DFT results

We ran PET-OMat-S+D3(BJ) (machine-learned potential) on a sheet of SnSe2 and found that its formation energy is -0.29 eV/atom.
When ZrSi2N4 in I-42d is calculated with LAK (remark: doubtful: it includes the strain energy of another functional's geometry), the formation energy is -1.29 eV/atom.
We ran DFT (r2SCAN) on orthorhombic MnFe2Co3 in Pmmm (remark: doubtful: it includes the strain energy of another functional's geometry) and found that its formation energy is 0.17 eV/atom.
When WC-type HfS in P-6m2 is calculated with DFT (LDA), the formation energy is -1.88 eV/atom.
We ran DFT (r2SCAN) on Zr2Pt3Se10 in P-3m1 (remark: doubtful: it includes the strain energy of another functional's geometry) and found that its formation energy is -0.88 eV/atom.
We ran DFT-PBEsol on orthorhombic Sn2GeC7 in Imm2 and found that its formation energy is 0.99 eV/atom.
When In2SbAs in P1 is calculated with PBE+D4, the formation energy is -0.11 eV/atom.
We ran r2SCAN+rVV10+SOC on monoclinic ordered HfSe0.75S1.25 in Cm (Cm ordered phase, 58% dissimilar pairs) (remark: doubtful: it includes the strain energy of another functional's geometry) and found that its formation energy is -1.75 eV/atom.
We ran AM05 on orthorhombic LiTa2O5 in Cmcm and found that its formation energy is -2.51 eV/atom.
We ran WC on rhombohedral YOF in R-3m (started as C2/m) (remark: doubtful: it includes the strain energy of another functional's geometry) and found that its formation energy is -3.96 eV/atom. In experiments on YOF (R-3m), the formation enthalpy is -1235 kJ/mol (powder, 298 K, oxide melt drop solution calorimetry).
We ran DFT-PBE on In4GaAlN6 in Cm (remark: doubtful: it includes the strain energy of another functional's geometry) and found that its formation energy is -0.15 eV/atom.
When tetragonal ordered Hf0.5Ti0.5O2 in I4_1/amd is calculated with DFT (LDA), the formation energy is -3.65 eV/atom. In experiments on HfTiO4 (orthorhombic alpha-PbO2 type, disordered, Pbcn), the formation enthalpy is -2034 kJ/mol (powder, 298 K, oxide-melt solution calorimetry with tabulated oxide enthalpies).